Computed values

Crystal  Symmetry  System  Functional  Remark  Result  experiment
Sn<sub>3</sub>Si<sub>3</sub>N<sub>8</sub>  Imm2, No. 44  -  r²SCAN  -  hole mass (harmonic mean over directions) 0.734 m_e; shear modulus (Hill average) 118.7 GPa; Young's modulus (Hill average) 304.5 GPa; Poisson's ratio (Hill average) 0.283; Vickers hardness (empirical estimate) 17.92 GPa; longitudinal speed of sound in a polycrystal 7.999 km/s  -
TiWCo<sub>3</sub>Al<sub>3</sub>  P-4m2, No. 115  W<sub>Co</sub><sup>0</sup> (next to 4 Al, 4 Co and 4 W), 32-atom cell  HSE  -  density of states within about 0.4 eV of the Fermi level 0.262 states/eV per atom; spin polarisation near the Fermi level -9.53 %; net spin moment of the cell 24.73 μB; largest spin moment on one atom 2.097 μB  -
Yb<sub>2</sub>MnS<sub>4</sub>  I4<sub>1</sub>/amd, No. 141  -  HISS  -  largest spin moment on one atom 4.340 μB  -
HfCu<sub>2</sub>In  Fm-3m, No. 225  -  WC  -  density of states within about 0.2 eV of the Fermi level 0.325 states/eV per atom; mean Fermi velocity 7.291 10⁵ m/s  -
AuAg<sub>12</sub>Sn<sub>3</sub>  Amm2, No. 38  -  SOGGA  -  density of states within about 0.4 eV of the Fermi level 0.292 states/eV per atom  -
CaNiRuGe<sub>2</sub>  I-4m2, No. 119  Ni<sub>Ge</sub><sup>0</sup>, 25-atom cell  GGA-PBEsol  -  density of states within about 0.4 eV of the Fermi level 0.549 states/eV per atom  -
Ta3W4Mo2  P-3m1  -  EAM (force field)  -  elastic constant C44 112.0 GPa; Poisson's ratio (Hill average) 0.304; longitudinal speed of sound in a polycrystal 4.994 km/s; transverse speed of sound in a polycrystal 2.652 km/s; elastic Debye temperature 347.1 K  -
Rb<sub>2</sub>ReFCl<sub>5</sub>  I4mm, No. 107  Va<sub>Re</sub><sup>0</sup>, 36-atom cell  r²SCAN  -  largest shift of a host atom 0.867 Å  -
Sc<sub>5</sub>HfN<sub>6</sub>  C2/m, No. 12  (010) surface plane, 9.5 Å film  HSE03  -  density of states within about 0.2 eV of the Fermi level 0.203 states/eV per atom  -
Cs<sub>5</sub>CuO<sub>2</sub>Te  P4/mmm, No. 123  Va<sub>O</sub><sup>0</sup>, 36-atom cell  DD-r2SCANH  -  calculated gap between filled and empty levels 1.606 eV  -
Ga<sub>4</sub>AlP<sub>4</sub>As  I-4m2, No. 119  (100) surface plane, 7.8 Å film  r²SCAN  -  ionization energy 5.53 eV  -
Sr<sub>3</sub>Pd<sub>4</sub>Sn<sub>7</sub>  P-1, No. 2  Au<sub>Pd</sub> (5-fold site), 1 in 8  HSE  doubtful: it includes the strain energy of another functional's geometry  substitution energy 0.71 eV  -
CaMg<sub>14</sub>Zr  P4/mmm, No. 123  Va<sub>Mg</sub><sup>0</sup> (site 1 of 5), 32-atom cell, from the pure elements  r²SCAN  -  formation energy 1.17 eV  -
Pd<sub>8</sub>In  I4/mmm, No. 139  (110) surface plane, 5.9 Å film  HSE  -  calculated band gap 0.00 eV  -
Na<sub>3</sub>InP<sub>2</sub>O<sub>8</sub>  C2/m, No. 12  Ge<sub>P</sub>, 1 in 8  GGA-PBEsol  -  net spin moment of the cell 1 μB; largest spin moment on one atom 0.431 μB  -
SrMgGa<sub>4</sub>  -  (10-10) surface slab, about 12 Å thick (on the ordered crystal's own axes), with Pb for the outermost Ga  MS-PBEl  -  work function 3.87 eV  -
As<sub>2</sub>S<sub>2</sub>Se  P2<sub>1</sub>/c, No. 14  isolated sheet, 1 layer  r2SCAN+D3(BJ)  -  cleavage energy 0.32 J/m²  -
plattnerite (PbO<sub>2</sub>)  -  Br<sub>O</sub>, 1 in 16  WC  -  substitution energy 0.75 eV  -
In3Al2P5  Cm  neutral Al-on-In antisite (site 2 of 3), 30-atom cell  HSE  -  calculated widest gap near the Fermi level 2.258 eV; calculated gap between filled and empty levels 2.258 eV  In3Al2P5 (alloy, P63mc): band gap 2.23 eV (nanostructure, 300 K, photoluminescence)
GaSn<sub>7</sub>Si<sub>6</sub>Ge<sub>10</sub>  P1, No. 1  close pair  AM05  doubtful  density of states within about 0.4 eV of the Fermi level 0.128 states/eV per atom  -
full-Heusler TiMn<sub>2</sub>Al  -  (110) surface plane, 4.2 Å film  GGA-PBEsol  doubtful  density of states within about 0.2 eV of the Fermi level 0.902 states/eV per atom; spin polarisation near the Fermi level -33.42 %; largest spin moment on one atom 2.172 μB  -
ScHf<sub>2</sub>Zr<sub>4</sub>  R-3m, No. 166  (11-20) surface plane, 7.9 Å film  HSE  -  density of states within about 0.2 eV of the Fermi level 0.599 states/eV per atom  -
V8Al4CN3  P-3m1  -  r²SCAN  -  density of states within about 0.4 eV of the Fermi level 0.640 states/eV per atom  -
Mg2Cd3Se2Te3  Imm2  (100) surface, 6.7 Å film  HSE  doubtful: the cells may differ in a second way, such as a distortion that only some of them made, so their differences needn't come from the stated change  ionization energy 5.86 eV  -